[DFT (PBEsol)] Rh6MnCuGa8 (space group I4/mmm): cell volume per atom = 13.4 Å3/atom
[vdW-DF-cx] NaHCl2 (space group Pnnm, no. 58), uniaxial strain ∥ [010]: +4.5%: cell volume per atom = 21.2 Å3/atom
[DFT (r2SCAN)] Y4O3 (space group I4/mmm, no. 139): cell volume per atom = 16.4 Å3/atom
[HSE12] V3Mo3Sn2 (space group R-3): cell volume per atom = 15.4 Å3/atom
[DFT (PBEsol)] CoNiSi2 (space group Pmc21, no. 26): cell volume per atom = 11.6 Å3/atom
[PET-MAD-S 1.6 (machine-learned potential)] GaAl3BP5 (space group R3m, no. 160), -0.5% (10-10) biaxial strain: cell volume per atom = 18.6 Å3/atom
[PET-OMat-S (machine-learned potential)] HfPd2In (space group P4/mmm, no. 123): cell volume per atom = 18.0 Å3/atom
[DFT (r2SCAN)] MgLaPt2Al2 (space group P-3m1): cell volume per atom = 19.8 Å3/atom
[hybrid DFT (HSE06)] In4GeSb2Te (space group I-42m, no. 121): cell volume per atom = 34.0 Å3/atom
[r2SCAN+D3(BJ)] C3H5N3O8 (space group Cmc21), at 4 GPa: cell volume per atom = 8.6 Å3/atom; vs experimental value: C3H5N3O8 (Cmc21) at ambient pressure: volume = 10.48 Å³/atom (293 K, diffraction)
[DFT (r2SCAN)] weberite-type La3NbO7 (space group Pnma, no. 62): cell volume per atom = 15.1 Å3/atom; vs experimental value: volume = 14.94 Å³/atom (diffraction)
[DFT (PBEsol)] BaPt3Cu2 (space group P6/mmm, no. 191): cell volume per atom = 17.6 Å3/atom
[PET-OMat-S (machine-learned potential)] Rh2O3(II)-type Fe2O3 (space group Pbcn, no. 60): cell volume per atom = 10.3 Å3/atom; vs experimental value: Fe2O3 (R-3c): volume = 10.09 Å³/atom (diffraction)
[BEEF-vdW] Sc6Sn2C (space group P-3m1, no. 164): cell volume per atom = 20.8 Å3/atom
[r2SCAN+D3(BJ)-ATM] Pt2CuAl (space group Pmmm, no. 47): cell volume per atom = 13.7 Å3/atom
[rev-vdW-DF2] ZrPt2Se5Te (space group Cm): cell volume per atom = 24.1 Å3/atom
[DFT (PBEsol)] Sc2Co4MgZn (space group Amm2, no. 38): cell volume per atom = 13.2 Å3/atom
[PET-OMAD-S (machine-learned potential)] In7As3Bi4 (space group R3m, no. 160): cell volume per atom = 33.5 Å3/atom
[PET-MAD-S 1.6 (machine-learned potential)] NaFeAlH6 (space group P312), +1.5% biaxial strain in the (0001) plane: cell volume per atom = 9.1 Å3/atom
[DFT (r2SCAN)] stannite Cu2ZnSiS4 (space group I-42m, no. 121): cell volume per atom = 17.9 Å3/atom; vs experimental value: Cu2ZnSiS4 (Pmn21): volume = 18.26 Å³/atom (296 K, diffraction)
[r2SCAN+D3(BJ)] C16F8I2 (space group P21/c, no. 14), at p = 4 GPa: cell volume per atom = 12.6 Å3/atom; vs experimental value: C16F8I2 (P21/c) at ambient pressure: volume = 15.33 Å³/atom (123 K, diffraction)
[PET-OMat-S (machine-learned potential)] Ti3Sn5 (space group Pmmm, no. 47): cell volume per atom = 21.6 Å3/atom
[HSE06+D3] C7H5NO5 (space group P-1, no. 2), -1.5% (001) biaxial strain: cell volume per atom = 9.8 Å3/atom; vs experimental value: unstrained C7H5NO5 (P-1): volume = 10.21 Å³/atom (298 K, diffraction)
[r2SCAN+D3(BJ)] VNbO5 (space group P4/nmm): cell volume per atom = 13.1 Å3/atom
[rev-vdW-DF2] Cr2Te2BrI (space group Pmm2), spins ferromagnetic: cell volume per atom = 27.8 Å3/atom
[rMS-RPBEl] Ag4AuSnSb2 (space group P-4m2, no. 115): cell volume per atom = 20.4 Å3/atom
[r2SCAN-L] CoCu (space group R-3m, no. 166), at p = 10 GPa: cell volume per atom = 10.8 Å3/atom
[GFN1-xTB (tight binding)] Pb2Se3 (space group R-3c, no. 167), +0.5% (0001) biaxial strain: cell volume per atom = 27.6 Å3/atom
[DFT (r2SCAN)] IrRh2Pt12 (space group I4/m, no. 87), at p = 20 GPa: cell volume per atom = 14.2 Å3/atom
[DFT (PBEsol)] B5Al3PSb7 (space group Pmm2, no. 25), uniaxial strain ∥ [100]: -0.8%: cell volume per atom = 20.8 Å3/atom
[rVV10] C3H5N9 (space group P-1, no. 2), +1% (001) biaxial strain: cell volume per atom = 9.8 Å3/atom; vs experimental value: unstrained C3H5N9 (P-1): volume = 9.92 Å³/atom (150 K, diffraction)
[r2SCAN-L] ZrRuCoAl (space group F-43m, no. 216): cell volume per atom = 14.6 Å3/atom